Calculated properties

| Crystal | Space group | Case | Method | Computed band gap [eV] | expt. |
|---|---|---|---|---|---|
| Al1 Pd1 Zr2 | - | (110) surface slab, thickness ≈ 11 Å | HSE | 0.00 | - |
| Pd2NiAu | R-3m | (10-10) surface, 4.8 Å film | HSE | 0.00 | - |
| Hg1 Mg1 Se3 Te1 Zn2 | #8 | - | r²SCAN | 1.30 | - |
| Rh2Pt | I4/mmm | - | HSE | 0.00 | - |
| Hf1 Ru1 Sb1(110) surface | #216 | 8.8 Å thick film | HSE | 0.00 | - |
| La2Pd6Al | R-3m | (0001) surface, 17.4 Å film | vdW-DF-C09 | 0.00 | - |
| Ba1 Cr1 O4(110) surface | #141 | 5.6 Å thick film | AM05 | 2.94 | bulk Ba1 Cr1 O4 (Pnma): band gap = 2.63 eV (powder, UV-visible diffuse reflectance) |
| Ge4 Mn1 Se5(100) surface | #79 | 8.7 Å thick film | PBEsol+DMFT | 1.16 | - |
| alpha-LiAlO2 | R-3m | - | HSE | 8.34 | - |
| Ti8 Zn1 | #139 | - | vdW-DF2 | 0.00 | - |
| Ge1 Sn1 Te2 | #26 | freestanding sheet, 1L nanosheet | MGGAC | 1.23 | - |
| TiAg2Al | P4/mmm | (110) surface, 8.4 Å film | GGA-PBEsol | 0.00 | - |
| Ge1 Hg1 Rb2 Se4 | #82 | - | r2SCAN+SOC | 1.46 | - |
| Mg1 Ni1 Sc2 | #123 | - | r²SCAN | 0.00 | - |
| Ge1 Ni1 Sc1 | #62 | - | DFT-LDA | 0.00 | - |
| InGaNSb | Pmn21 | (100) surface, 9.6 Å film | HSE | 0.92 | - |